compound & symmetry & system & functional & remark & result & experiment \\
\hline
(001)-oriented Hf$_2$TiN$_2$ surface & C2/m, monoclinic & d$_{slab}$ = 5.6 Å & r2SCAN & - & mean nearest-neighbour (NN) spacing 2.021 Å; slab thickness between the outermost nuclei 4.271 Å; shortest nearest-neighbor distance 1.909 Å & - \\
(100)-oriented Ir$_3$Co surface & I4/mmm, tetragonal & d$_{slab}$ = 5.6 Å & PBEsol & doubtful & average DOS within approximately ±0.2 eV of the Fermi level 1.311 states/eV per atom; spin polarization near the Fermi level -6.66 %; maximum local spin moment 1.404 μB & - \\
Mg6S5Se & C2/m & - & GW (G₀W₀@r2SCAN) & - & calculated largest eigenvalue gap in the neighborhood of the Fermi level 4.135 eV; calculated highest occupied to lowest unoccupied eigenvalue gap 4.135 eV & - \\
Ti$_2$InN & P6$_3$/mmc, hexagonal & $\mathrm{Ba_{Ti}}$, 1 in every 16 substituted & r2SCAN & - & average DOS within approximately ±0.4 eV of the Fermi level 0.547 states/eV per atom & - \\
SrCaNF & R3m & - & PET-MAD-S 1.6 (machine-learned potential) & without LO-TO splitting & highest-frequency Γ mode without LO–TO splitting 451 cm-1 & - \\
ordered NbTe$_{0.5}$Se$_{0.5}$S & Pm, No. 6 & - & HSE06+D3(BJ) & - & average DOS within approximately ±0.4 eV of the Fermi level 0.578 states/eV per atom & - \\
ScPd$_5$Si & P4/mmm, tetragonal & - & r2SCAN+rVV10 & - & average DOS within approximately ±0.4 eV of the Fermi level 0.192 states/eV per atom & - \\
CdHg6SeTe6 & Imm2 & Ga substituting for Hg (site 1 of 3), 1 in 12 & LDA & doubtful: it includes the strain energy of another functional's geometry & energy of substitution 0.25 eV & - \\
Cd6S4SeTe & R3 & Hg substituting for Cd (next to 3 S and 1 Se), 1 in 12 & HSE06 & - & calculated largest eigenvalue gap in the neighborhood of the Fermi level 1.494 eV; calculated highest occupied to lowest unoccupied eigenvalue gap 1.494 eV & - \\
(100)-oriented MnFe$_2$Ni$_3$ surface & P4/nmm, tetragonal & d$_{slab}$ = 3.5 Å & r2SCAN & - & WF 4.28 eV & - \\
FeCo$_8$Ni & Pm, monoclinic & $\mathrm{Al_{Fe}}$, 1 in every 4 substituted & PBEsol & - & average DOS within approximately ±0.4 eV of the Fermi level 1.087 states/eV per atom; spin polarization near the Fermi level -39.18 %; net spin magnetic moment per cell 58.46 μB; maximum local spin moment 2.300 μB & - \\
Y4Co4InGa & P4/m & - & PBEsol & - & alloy formation enthalpy from the P4/mbm parent compounds Y$_2$Co$_2$In and Y$_2$Co$_2$Ga -0.993 meV atom⁻¹; Voigt-Reuss-Hill Poisson ratio ν$_{VRH}$ 0.315; longitudinal sound velocity v$_l$ (polycrystalline) 4.568 km s⁻¹; v$_t$ (polycrystal) 2.375 km s⁻¹; Θ$_D$ (elastic) 299.7 K & - \\
SrAgGa$_6$ & P4/mmm, tetragonal & - & PBEsol & - & V/N 19.9 Å3/atom & - \\
Mg4HfAg5 & P4/mmm & (101) surface, 9.4 Å film & r2SCAN & - & mean nearest-neighbour (NN) spacing 2.813 Å; slab thickness between the outermost nuclei 9.149 Å; shortest nearest-neighbor distance 2.774 Å & - \\
(001)-oriented Hf$_2$Zn$_3$ surface & Cmcm, orthorhombic & d$_{slab}$ = 8.4 Å & HISS & - & average DOS within approximately ±0.2 eV of the Fermi level 0.742 states/eV per atom & - \\
LaAg$_2$SnGe & I4mm, tetragonal & - & MS-B86bl & - & average DOS within approximately ±0.2 eV of the Fermi level 0.239 states/eV per atom & - \\
BiTeSe4 & P2/m & sheet, 4 layers & HSE06+D3(BJ) & - & calculated electronic band gap 0.00 eV & - \\
CaLaSe2 & I41/amd & - & HISS & - & calculated electronic band gap 0.00 eV & - \\
Cu2Ga2STe3 & C2 & Ag substituting for Cu, 1 in 8 & r2SCAN+SOC & doubtful: it includes the strain energy of another functional's geometry & energy of substitution 0.19 eV & - \\
RuFeRhGa & F-43m & - & r2SCAN & - & lowest optical phonon frequency at Γ (imaginary shown as negative) 209.9 cm-1 & - \\
Sn$_3$Sb$_4$ & C2/m, monoclinic & $\mathrm{Bi_{Sn}}$ (site 1 of 3), 1 in every 18 substituted & optB88-vdW & - & average DOS within approximately ±0.4 eV of the Fermi level 0.418 states/eV per atom & - \\
(110)-oriented Mn$_2$FeGe surface & F$\bar{4}$3m, cubic & d$_{slab}$ = 6.0 Å & r2SCAN & - & average DOS within approximately ±0.2 eV of the Fermi level 0.502 states/eV per atom; spin polarization near the Fermi level -29.80 %; maximum local spin moment 3.976 μB & - \\
Ga$_2$Al$_3$N$_5$ & I4/mmm, tetragonal & - & PBEsol & - & calculated electronic band gap 1.95 eV & Al0.6Ga0.4N (alloy, wurtzite, P63mc): band gap 4.72 eV (film, 295 K, optical transmission) \\
(010)-oriented ZrTiN$_2$ surface & C2/m, monoclinic & d$_{slab}$ = 7.8 Å & r2SCAN & - & average DOS within approximately ±0.2 eV of the Fermi level 0.506 states/eV per atom & - \\
SrLaCuSe3 & P21/m & (010) surface, 10.3 Å film & PBEsol & - & surface energy 0.74 J/m^2 & - \\
InSn$_5$ & - & (010) film, approximately 14 Å in thickness, {110}-oriented in the parent tetragonal frame, germanium in place of the outermost tin & r2SCAN & - & WF 4.61 eV & - \\
CdGeP2 & Cm & - & PBEsol & - & average DOS within approximately ±0.4 eV of the Fermi level 0.259 states/eV per atom & - \\
CaF2-type platinum dialuminide & - & $\mathrm{Si_{Pt}}$, 1 in every 8 substituted & r2SCAN & - & lattice parameter along the a axis 5.906 Å; mean dopant–neighbour distance over the 8 closest atoms 2.611 Å; lattice volume change on a per-atom basis 0.112 % & - \\
Pd$_5$Au & C2/m, monoclinic & neutral $\mathrm{Va_{Pd}}$ (site 3 of 3), 36-atom simulation cell, Au-rich chemical potentials & HSE06 & doubtful: it includes the strain energy of another functional's geometry & E$_{form}$ 1.10 eV & - \\
Ni$_2$In$_3$ & P$\bar{3}$m1, trigonal & $\mathrm{Sb_{Ni}}$, 1 in every 12 substituted & LDA & doubtful: it includes the strain energy of another functional's geometry & energy of substitution 2.44 eV & - \\
(0001)-oriented D019 MoIr$_3$ surface & - & d$_{slab}$ = 6.6 Å & PET-OMAD-S (machine-learned potential) & - & surface energy 2.80 J/m^2 & - \\
Sr$_2$Pd$_4$ZnP$_3$ & C222, orthorhombic & - & r2SCAN & - & lattice parameter along the a axis 6.047 Å; lattice parameter b 6.072 Å; unit-cell parameter c 9.928 Å & - \\